Simulation summary

Compound & Symmetry & Case & Method & Remark & Result & measured \\
\hline
orthorhombic Ti$_2$TaSi$_6$ & C222, no. 21 & neutral silicon vacancy defect (v$_\text{Si}$) (10-fold site), 36-atom cell, from the pure elements & PET-OMat-S (machine-learned potential) & - & defect formation energy 2.1 eV & - \\
Zr2TiO6 & P42/mnm & - & HSE & - & calculated smallest direct gap 4.322 eV & - \\
tetragonal Ti$_2$ZnSn & P4/mmm, no. 123 & lead at the tin position (Pb$_\text{Sn}$), 1 in 8 & r²SCAN+SOC & - & density of states within about 0.4 eV of the Fermi energy 0.711 states/eV per atom & - \\
hexagonal Mg$_3$AlB$_8$ & P6/mmm, no. 191 & - & r²SCAN+D4 & - & density of states within about 0.4 eV of the Fermi energy 0.174 states/eV per atom & - \\
trigonal LaAlPb$_2$ & P$\bar{3}$m1, no. 164 & - & HSE & - & calculated band-gap energy 0.0 eV & - \\
bcc Ta & - & (311) surface, 6.4 Å film & PET-MAD-S 1.6 (machine-learned potential) & - & E$_{surf}$ 3.0 J/m2 & Ta (bcc, Im-3m): mean surface energy = 2.9 J/m² (best value, extrapolated to 0 K) \\
hexagonal ZrAgAl & P$\bar{6}$2m, no. 189 & (10$\bar{1}$0) surface, 11.7 Å film & r²SCAN & - & E$_{surf}$ 1.9 J/m2 & - \\
rhombohedral MgFeCo$_3$O$_8$ & R$\bar{3}$m, no. 166 & - & HSE & - & largest single-site spin moment (m$_{max}$) 3.909 Bohr magnetons & - \\
rhombohedral Rb$_2$KAu$_3$Bi$_2$ & R$\bar{3}$m, no. 166 & selenium at the bismuth position (Se$_\text{Bi}$), 1 in 8 & r²SCAN+rVV10 & doubtful & substitution energy -0.5 eV & - \\
Ni2CuAl4 & R3m & (11-20) surface, 4.1 Å film & DFT-LDA & - & work function Φ 4.4 eV & - \\
BaPd3Ga2 & P6/mmm & Si substituting for Ga, 1 in 12 & HSE & - & density of states within about 0.4 eV of the Fermi energy 0.284 states/eV per atom & - \\
tetragonal TiCoAl & I4mm, no. 107 & neutral titanium vacancy defect (v$_\text{Ti}$), 27-atom cell, from the pure elements & r²SCAN & - & defect formation energy 2.3 eV & - \\
ZrTi2N4 & Cmcm & Se substituting for N (next to 2 Ti and 2 Zr), 1 in 24 & vdW-DF3-opt1 & - & density of states within about 0.4 eV of the Fermi energy 0.097 states/eV per atom & - \\
tetragonal Y$_5$PtTe$_4$ & I4/mmm, no. 139 & - & r²SCAN & - & formation energy -1.5 eV/atom & - \\
Cs4PtO4 & I4/m & N substituting for O, 1 in 16 & r²SCAN & - & substitution energy 3.5 eV & - \\
tetragonal CrCo$_2$Ni$_9$ & P4/mmm, no. 123 & - & r²SCAN & - & density of states within about 0.4 eV of the Fermi energy 1.092 states/eV per atom; spin polarization P close to the Fermi level -41.91 %; largest single-site spin moment (m$_{max}$) 2.435 Bohr magnetons & - \\
LaMoO4 & C2/c & - & PET-OMat-S (machine-learned potential) & - & volume 14 Å^3/atom & - \\
monoclinic NbMo$_2$Se$_6$ & Cm, no. 8 & - & PBEsol+DMFT & - & largest local d moment surviving at long times in the paramagnet 0.161 Bohr magnetons; max. instantaneous d moment 1.772 Bohr magnetons; QP mass enhancement 1.105 & - \\
PdIrTe3 & Cmc21 & (110) surface, 8.0 Å film & r²SCAN & - & average distance from each atom to its closest neighbor 2.561 Å; film thickness t from the outermost nuclear positions 7.173 Å; shortest interatomic contact 2.494 Å & - \\
triclinic SrSi$_7$P$_{10}$ & P1, no. 1 & - & r²SCAN & - & a 6.184 Å; cell length b 8.093 Å; cell parameter along the c axis 8.196 Å & a = 6.152, b = 8.042, c = 8.137 Å (single crystal, single-crystal X-ray diffraction, on the paper's own axes) \\
rhombohedral Pd$_2$Se$_3$ & R$\bar{3}$c, no. 167 & neutral palladium vacancy defect (v$_\text{Pd}$), 30-atom cell & rev-vdW-DF2 & - & density of states within about 0.4 eV of the Fermi energy 0.518 states/eV per atom & - \\
monoclinic InAl$_5$Sb$_6$ & Pm, no. 6 & germanium at the aluminum position (Ge$_\text{Al}$) (site 3 of 5), 1 in 10 & GGA-PBEsol & doubtful & total magnetic moment per cell 0.231 Bohr magnetons; largest single-site spin moment (m$_{max}$) 0.033 Bohr magnetons & - \\
Ge3N4 & P31c & Ta substituting for Ge (site 2 of 2), 1 in 12 & r²SCAN & - & a 8.331 Å; cell parameter along the c axis 5.999 Å; average nearest-neighbor distance at the 4-coordinate dopant site 1.948 Å; volume change per atom 3.550 % & - \\
orthorhombic TaO$_2$F & Imma, no. 74 & niobium at the tantalum position (Nb$_\text{Ta}$), 1 in 8 & PBEsol0 & - & calculated maximum gap around the Fermi energy 4.698 eV; calculated E$_{LUMO}$ − E$_{HOMO}$ 4.698 eV & undoped TaO2F (perovskite-type with empty A site, Pm-3m): band gap = 4.1 eV (powder, diffuse reflectance) \\
tetragonal Au$_4$GaSnSb$_2$ & I4/mmm, no. 139 & - & PET-MAD-S 1.6 (machine-learned potential) & - & volume 22 Å^3/atom & - \\
tetragonal HfNi$_2$B$_2$ & I4/mmm, no. 139 & neutral nickel-on-boron antisite defect (Ni$_\text{B}$), 25-atom cell, from the pure elements & r²SCAN & - & defect formation energy 1.9 eV & - \\
tetragonal ScNi$_2$B$_2$C & I4/mmm, no. 139 & - & SevenNet-0 (machine-learned potential) & - & formation energy -0.5 eV/atom & - \\
tetragonal Mg$_2$Zn$_3$S$_4$Se & I$\bar{4}$m2, no. 119 & (100) surface, 7.8 Å film & r²SCAN & - & E$_{surf}$ 0.5 J/m2 & - \\
tetragonal Ba$_2$SrCaBi$_2$ & P$\bar{4}$m2, no. 115 & - & r²SCAN & - & bulk modulus K 25 GPa & - \\
trigonal TiNb$_2$Ru$_3$ & P$\bar{3}$m1, no. 164 & (11$\bar{2}$0) surface, 8.8 Å film & GGA-PBEsol & - & E$_{surf}$ 2.2 J/m2 & - \\
Hf3Zr3MnSn2 & P-62m & As substituting for Sn, 25% As & r²SCAN+rVV10 & - & density of states within about 0.4 eV of the Fermi energy 0.918 states/eV per atom & - \\
orthorhombic KNi$_2$Sb$_2$P$_2$ & Immm, no. 71 & (100) surface, 6.3 Å film & DFT-LDA & - & calculated band-gap energy 0.0 eV & - \\